First-principles data

platinum silicide (Pt2Si) (P63/mmc) (P = 4 GPa) was studied in r2SCAN+rVV10, where its V/N equals 15 Å³ per atom. As measured, Pt2Si (I4/mmm) at ambient pressure has a volume of 15.49 Å³/atom (diffraction).